Calculated properties

At the SevenNet-l3i5 (machine-learned potential) level, a neutral Ni-on-Co antisite defect (Ni(Co)) (site 1 of 2) in monoclinic CuNi4Co3 (P2/m, no. 10) (32-atom supercell, elemental reference states) shows a ΔEf of 0.0 eV. According to PBEsol, monoclinic calcium hexafluorotitanate (C2/m, no. 12) has a mean atomic volume of 17 Å3/atom. As measured, CaTiF6 (R-3m) has a volume of 16.99 Å³/atom (diffraction).